Computed values

[r²SCAN] LiAlW2N4 (#58): V/N = 9.1 Å3/atom
[r²SCAN] Ti3Ru2O11 (#15): V/N = 10.5 Å3/atom
[r2SCAN+rVV10] ZnHf4Se8 (#156): V/N = 23.9 Å3/atom
[r2SCAN+rVV10] indium(II) sulfide (#194): V/N = 26.4 Å3/atom; vs experimental value: InS (Pnnm): volume = 23.29 Å³/atom (diffraction)
[r2SCAN+U] Cu2MgTiO4 (#12): V/N = 11.4 Å3/atom
[r²SCAN] Pt3Bi2S2 (#199): V/N = 21.9 Å3/atom; vs experimental value: volume = 21.25 Å³/atom (diffraction)
[r²SCAN] CsAuZn2 (#160): V/N = 29.4 Å3/atom
[r²SCAN] marcasite-type ruthenium diphosphide: V/N = 14.6 Å3/atom; vs experimental value: volume = 14.42 Å³/atom (diffraction)
[rev-vdW-DF2] silicon dicarbodiimide (#118): V/N = 16.6 Å3/atom
[r²SCAN] Cu2HgSiSe3S (#8): V/N = 21.6 Å3/atom
[r²SCAN] RhIrSb6 (C2/m): V/N = 25.3 Å3/atom
[r²SCAN] CoBO3 (P-31c): V/N = 7.8 Å3/atom
[r²SCAN] Cs2MnFe3As4 (#21): V/N = 25.0 Å3/atom
[r²SCAN] LaMgP2 (#14): V/N = 24.0 Å3/atom
[r²SCAN] BaFeO3 (P63/mmc): V/N = 12.9 Å3/atom; vs experimental value: BaFeO3 (R3m): volume = 13.08 Å³/atom (293 K, diffraction)
[r²SCAN] CaCd2P2 (P-3m1): V/N = 22.4 Å3/atom; vs experimental value: volume = 22.28 Å³/atom (diffraction)
[r²SCAN] MoPt2-type CrNi2 (#71): V/N = 11.1 Å3/atom
[r²SCAN] PaUTi (#164): V/N = 20.0 Å3/atom
[r2SCAN+U] MoSiO4 (Cc): V/N = 10.5 Å3/atom
[r²SCAN] Ga5Al7O16 (P63/mmc): V/N = 10.7 Å3/atom
[r2SCAN+rVV10] NF3 (R3m): V/N = 13.5 Å3/atom
[r2SCAN+rVV10] PdSnTe2 (I-42d): V/N = 25.2 Å3/atom
[r²SCAN] LiGa2F6 (#136): V/N = 11.4 Å3/atom
[r²SCAN] Sr2PbZr3O9 (#62): V/N = 14.1 Å3/atom
[r²SCAN] germanium monophosphide (#84): V/N = 23.2 Å3/atom; vs experimental value: GeP (C2/m): volume = 20.75 Å³/atom (90 K, diffraction)
[HSE] Al4GeSiAs4 (#31): V/N = 22.7 Å3/atom
[r2SCAN+rVV10] MgTiSb2F12 (#143): V/N = 14.1 Å3/atom
[r²SCAN] Cs2Au3Zn3 (#166): V/N = 29.1 Å3/atom
[r2SCAN0] Y2AlTe2I5 (#12): V/N = 42.2 Å3/atom
[r²SCAN] Sc2Cu2Si3 (Cmcm): V/N = 15.3 Å3/atom
[r2SCAN+rVV10] MnAl2Sb2Te (#156): V/N = 29.8 Å3/atom
[r2SCAN+rVV10] LiBi3S5 (#2): V/N = 24.9 Å3/atom